First-principles data

compound; symmetry; system; functional; remark; result; measured
ZrSi3O8; P-4m2; -; SevenNet-0 (machine-learned potential); -; average volume per atom 20.4 Å³ per atom; -
Cs2Ge2Cl5Br; Cmmm; -; DFT (PBEsol); -; average volume per atom 29.1 Å³ per atom; -
GeSb2Te4 (GST124); I-4m2; -; DFT-LDA; doubtful: it includes the strain energy of another functional's geometry; ΔHf 0.03 eV atom⁻¹; GeSb2Te4 (phase not stated): formation enthalpy -92 kJ/mol, or -0.136 eV/atom
GeSe (germanium selenide); -; sheet; MS2; -; electron affinity χ 3.32 eV; -
LaLuAl2O6; R32; -; DFT (PBE); -; "lowest ω_opt(Γ) (< 0 if imaginary) -109.0 cm-1; ε∞ (isotropic average) 4.441; n∞ (orientational average) 2.107; extraordinary minus ordinary refractive index -0.033"; -
RbTaO3; Pm-3m; -; GW (G0W0 from PBE); -; calculated band gap Eg 2.98 eV; -
rhombohedral potassium niobate; -; (0001) plane strained biaxially by -0.8%; PET-OMAD-S (machine-learned potential); -; "total energy per atom referenced to zero strain 1.392 meV atom⁻¹; mean biaxial stress (tension positive) -2.222 GPa"; -
Ni6CrO8; R-3m; -; PBE+U; -; maximum spin magnetic moment on a single atom 2.070 μ_B; -
Cd2STe; P3m1; (0001) plane strained biaxially by +1%; r2SCAN meta-GGA; -; lowest ω_opt(Γ) (< 0 if imaginary) 33.68 cm-1; -
InB5Al2N8; I-4m2; -; PET-OMat-S (machine-learned potential); -; average volume per atom 8.3 Å³ per atom; -
InAlO3; R3c; -; SevenNet-0 (machine-learned potential); -; elastic modulus C44 71.94 GPa; -
SrCaPI; P4/mmm; -; PET-MAD-S 1.6 (machine-learned potential); -; average volume per atom 31.2 Å³ per atom; -
PtNiSi; F-43m; under 10 GPa; DFT-LDA; -; calculated band gap Eg 0.00 eV; PtNiSi (P-62m) at ambient pressure: band gap 0 eV (metallic, no gap)
Y3Ag4; R-3; -; DFT (PBEsol); -; ΔHf -0.32 eV atom⁻¹; -
CuBiBr4; R-3m; -; PET-MAD-S 1.6 (machine-learned potential); -; "elastic modulus C11 27.12 GPa; elastic modulus C12 24.99 GPa; elastic modulus C13 19.72 GPa; elastic modulus C33 27.41 GPa; elastic modulus C44 11.67 GPa"; -
InN; F-43m; -1.5% uniaxial strain along [110]; DFT (PBEsol); without LO-TO splitting; highest-frequency Γ mode without LO–TO splitting 461 cm-1; InN (F-43m): highest zone-centre phonon 457 cm⁻¹ (film, Raman scattering)
Fe (iron); I4/mmm; (001) plane strained biaxially by -1%; MACE-MPA-0 (machine-learned potential); doubtful; "total energy per atom referenced to zero strain 0.855 meV atom⁻¹; mean biaxial stress (tension positive) -1.472 GPa"; -
SnGeSeTe; -; sheet; HSE06@PBE; doubtful; electron affinity χ 3.05 eV; -
Ta3Mo2C5; Immm; -; MACE-MPA-0 (machine-learned potential); -; average volume per atom 11.0 Å³ per atom; -
CuSbTe2 (copper antimony ditelluride); R-3m; -; DFT (PBEsol); -; "unit-cell edge length a 4.100 Å; unit cell dimension c 20.22 Å; density ρ 7.453 g/cm³; average nearest-neighbor distance 2.839 Å"; -
HfSi (hafnium monosilicide); Cmcm; -; DFT (PBE); -; density of states within about 0.4 eV of the Fermi energy 0.361 states/eV per atom; -
Sc4InN5; C2/m; (001) plane strained biaxially by -0.8%; WC; -; calculated smallest valence-to-conduction band gap at the same k-point 1.335 eV; -
SrHfO3 (strontium hafnate); R3m; -; DFT (PBEsol); -; "ε∞ (isotropic average) 4.421; n∞ (orientational average) 2.103; extraordinary minus ordinary refractive index 0.000"; -
Sr2GaVO6; Fm-3m; -; RPBE; -; electron effective mass 1.59 mₑ; -